{"formula": "Pd₆Si₂Ge", "sg": "P6̄2c", "xc": "PW91", "remark": "doubtful: it includes the strain energy of another functional's geometry", "formation energy [eV/atom]": -0.61}
{"formula": "HgZn4S5", "sg": "I-4m2", "xc": "PET-MAD-S 1.6 (machine-learned potential)", "volume [Å³/atom]": 20.8}
{"formula": "stibiocolumbite (SbNbO₄)", "case": "-1% biaxial strain in the (001) plane", "measured": "unstrained SbNbO4 (Pna21): band gap = 3.1 eV (powder)", "xc": "DFT (LDA)", "calculated smallest direct gap [eV]": 2.604}
{"formula": "tetragonal SrSnO3", "sg": "I4/mcm", "case": "at 2.5 GPa", "measured": "SrSnO3 (orthorhombic, Pnma) at ambient pressure: density = 6.56 g/cm³ (powder, X-ray density)", "xc": "DFT-r2SCAN", "density [g/cm³]": 6.438, "mean distance to the nearest neighbour [Å]": 2.154, "shortest distance from Sn to another atom [Å]": 2.043}
{"formula": "willemite-II Si₃N₄", "case": "+3% biaxial strain in the (001) plane", "measured": "unstrained Si3N4 (cubic spinel, Fd-3m): band gap = 4.8 eV (powder, soft X-ray absorption and emission spectroscopy)", "xc": "GFN1-xTB (tight binding)", "calculated smallest direct gap [eV]": 4.485}
{"formula": "In₃PAsSb", "sg": "Cm", "case": "+1.2% biaxial strain in the (100) plane", "xc": "SevenNet-l3i5 (machine-learned potential)", "energy relative to the unstrained cell [meV/atom]": 2.276, "mean in-plane stress, positive in tension [GPa]": 0.987}
{"formula": "W2In2BC", "sg": "Amm2", "case": "on the lattice of W2Al2BC", "xc": "DFT-PBEsol", "density of states within about 0.2 eV of the Fermi level [states/eV per atom]": 0.353}
{"formula": "marcasite-type OsP2", "sg": "Pnnm", "case": "-2% uniaxial strain along [100]", "xc": "DFT-r2SCAN", "lowest optical phonon at the zone centre (negative if imaginary) [cm⁻¹]": 160.4}
{"formula": "ZrPt₆Si₆", "sg": "P6/mmm", "xc": "MACE-MPA-0 (machine-learned potential)", "remark": "without LO-TO splitting", "highest zone-center phonon frequency [cm-1]": 400}
{"formula": "Nb2SSe3", "sg": "P3m1", "xc": "rev-vdW-DF2", "density of states within about 0.2 eV of the Fermi level [states/eV per atom]": 0.921}
{"formula": "orthorhombic TiNiSi", "sg": "Pnma", "case": "at 9 GPa", "xc": "SCAN", "density of states within about 0.4 eV of the Fermi level [states/eV per atom]": 0.447}
{"formula": "Y₂InN₃", "sg": "P3̄m1", "case": "at 10 GPa", "xc": "PET-OMat-S (machine-learned potential)", "volume [Å³/atom]": 13.3}